Simulation summary

alpha-SeO2 | r2SCAN+rVV10 | formation energy -0.75 eV per atom; vs expt.: formation enthalpy -225.1 kJ/mol (298 K)
TiV2O4 (Fd-3m, #227) | r2SCAN+U | formation energy -2.69 eV per atom
K2WCl6 (I4/mmm, #139) | r2SCAN | formation energy -1.63 eV per atom; vs expt.: K2WCl6 (Fm-3m): formation enthalpy -1380 kJ/mol (single crystal, 298 K)
Zr5Sn3 (P63/mcm, #193) | r2SCAN | formation energy -0.63 eV per atom; vs expt.: formation enthalpy -569.6 kJ/mol (direct synthesis calorimetry)
MgBeO2 (P3121, #152) | r2SCAN | formation energy -2.83 eV per atom
Ca2Ga7Ge (P-4m2, #115) | r2SCAN | formation energy -0.37 eV per atom
ZrAsS (P4/nmm, #129) | HSE06+D3 | formation energy -1.39 eV per atom
Chevrel-phase BaMo6S8 | r2SCAN | formation energy -1.06 eV per atom
FeAl2O4 (I41/amd, #141) | r2SCAN+U | formation energy -2.86 eV per atom; vs expt.: FeAl2O4 (Fd-3m): formation enthalpy -470 kcal/mol (298 K)
In2Ga4O9 (P-3c1, #165) | r2SCAN | formation energy -1.96 eV per atom
La3SnSi (Cmmm, #65) | r2SCAN | formation energy -0.76 eV per atom
BaSr2(PO4)2 (R-3m, #166) | HSE06 | formation energy -3.00 eV per atom